Benchmark for orthorhombic Cu4O(AsO4)2

Volume. Experiment gives 12.16 Å³/atom (diffraction) and 12.16 Å³/atom (diffraction). Calculations give 12.19 Å³/atom with r2SCAN and 12.24 Å³/atom with r2SCAN+U.